With r2SCAN, we obtain for a (100) slab of InGaO₃ (indium gallium oxide) (with a thickness of about 13 Å, orientation given in the ordered crystal's own axes) a CBM depth below vacuum of 4.55 eV.
With PBEsol, we obtain for Cd4TeS3 (space group P-43m) a mass density of 5.182 g/cc, an average nearest-neighbor distance of 2.576 Å, a length of lattice vector a of 5.998 Å, an average distance between Te and its 4 nearest neighbours of 2.746 Å and an average distance between S and its 4 nearest neighbours of 2.551 Å.
With HSE06@PBE, we obtain for a (100)-oriented t-HfO₂ surface (slab thickness = 7.1 Å) a CBM depth below vacuum of 1.46 eV. When HfO2 (phase not stated) is measured, the electron affinity is 2.7 eV.
With LDA, we obtain for a germanium-for-indium substitution in beta-InSe (biaxial ε_∥ = -4.5% on (0001), doping level 1/16) (remark: doubtful: the moment doesn't fit the electron count, so bands are partly filled on this k-mesh) a total magnetization of the cell of 0.600 μB and a max. atomic spin moment m_s of 0.139 μB.
Calculations on the (100) surface of rutile TiO2 (space group P42/mnm) (4.6 Å film) with r2SCAN yield a surface energy σ of 0.91 J/m². In the lab, TiO2 (rutile, P42/mnm) shows a mean surface energy of 2.2 J/m² (anhydrous surface).
With PBE, we obtain for an indium-for-zinc substitution (site 2 of 2) in 4H-ZnS (25% In-doped) a theoretical widest band gap in the vicinity of the Fermi level of 0.555 eV and a theoretical HOMO-LUMO energy gap ΔE_HL of 0.000 eV. In the lab, undoped ZnS (4H, P63mc) shows a band gap of 3.85 eV.
Calculations on a (010)-oriented SnSiO₄ surface (space group Cmmm, orthorhombic) (slab thickness = 6.4 Å) with HSE06@PBE yield a CBM depth below vacuum of 5.34 eV.
With PET-OMat-S (machine-learned potential), we obtain for the (001) surface of NiCoB2 (space group P21/m) (10.7 Å film) a surface energy σ of 2.10 J/m².
With PBE, we obtain for a sheet of Hf2ZrS6 (space group P-31m) (2 layers) a CBM depth below vacuum of 5.30 eV.
With HSE06@PBE, we obtain for the (101) surface of Bi2O2Se (space group I4/mmm) (7.4 Å film) an ionization potential (IP) of 5.30 eV. In experiments on Bi2O2Se (I4/mmm), the ionisation energy is 5.1 eV (n-type, valence band level).
Calculations on In₄Al₃GaS₄Se₄ (space group Pm, monoclinic) with PBE+D3(BJ) yield an average distance between Ga and its 4 nearest neighbours of 2.488 Å and an average distance between Al and its 4 nearest neighbours of 2.470 Å.
With LAK, we obtain for TaNbC₂ (tantalum niobium carbide) (space group Pmm2, orthorhombic) a near-Fermi-level density of states (DOS, window half-width ≈ 0.4 eV) of 0.711 states/eV per atom.
Calculations on a (111)-oriented L12 MnPt₃ surface (slab thickness = 4.5 Å) with PBEsol yield a spin polarization near the Fermi level of -0.77 % and a max. atomic spin moment m_s of 4.400 μB.
Calculations on a neutral Hf vacancy in HfSiC2 (space group R3m) (28-atom cell) with PBE yield a mean outward NN displacement Δr around the defect of 0.005 Å and a maximum change in position of a host atom of 0.219 Å.
With HSE06@PBE, we obtain for a (100)-oriented HInO₂ surface (space group Pmn2₁, orthorhombic) (slab thickness = 6.7 Å) a theoretical direct gap E_g,dir of 3.180 eV. As measured, HInO2 (Pmn21) has an optical gap of 3.7 eV (at an unstated temperature, by diffuse reflectance, on a powder).
Calculations on the (100) surface plane of Zr₃Si₂ (zirconium silicide) (space group P4/mbm, tetragonal) (slab thickness = 7.1 Å) with LDA yield a theoretical bandgap of 0.00 eV.
With PBE+D3(BJ), we obtain for a nitrogen-for-oxygen substitution in α-quartz GeO₂ (16.7% N-doped) a total magnetization of the cell of 1 μB and a max. atomic spin moment m_s of 0.612 μB.
Calculations on K₃NbSe₄ (potassium niobium selenide) (space group R3c, rhombohedral) with PBE (remark: doubtful: it includes the strain energy of another functional's geometry) yield a heat of formation of -1.12 eV atom⁻¹.
With r2SCAN, we obtain for InGa₂Al₃As₂P₄ (space group P1, triclinic) (remark: doubtful) a m_e* of 0.36 m₀.
With MACE-MPA-0+D3(BJ) (machine-learned potential), we obtain for Zr₃S₄Se₂ (space group C2/m, monoclinic) an atomic volume of 22.8 Å³/atom.
With PBE, we obtain for a neutral aluminum vacancy (next to 1 As and 3 Sb) in Al₄PAsSb₂ (space group R3m, rhombohedral) (32-atom supercell) (remark: doubtful: the moment doesn't fit the electron count, so bands are partly filled on this k-mesh) a total magnetization of the cell of 0.656 μB and a max. atomic spin moment m_s of 0.137 μB.
With PBEsol, we obtain for TaNb₂C₃ (tantalum niobium carbide) (space group P3̄m1, trigonal) an atomic volume of 11.0 Å³/atom.
Calculations on WMoS₄ (tungsten molybdenum sulfide) (space group P6̄m2, hexagonal) with PBE yield a theoretical widest band gap in the vicinity of the Fermi level of 0.905 eV and a theoretical HOMO-LUMO energy gap ΔE_HL of 0.905 eV. In experiments on WMoS4 (alloy, P63/mmc), the band gap is 1.4 eV (photoluminescence at ambient conditions).
With PBEsol, we obtain for the (112̄0) surface plane of ZrTiN₂ (zirconium titanium nitride) (space group P6̄m2, hexagonal) (slab thickness = 9.1 Å) a near-Fermi-level density of states (DOS, window half-width ≈ 0.2 eV) of 0.537 states/eV per atom.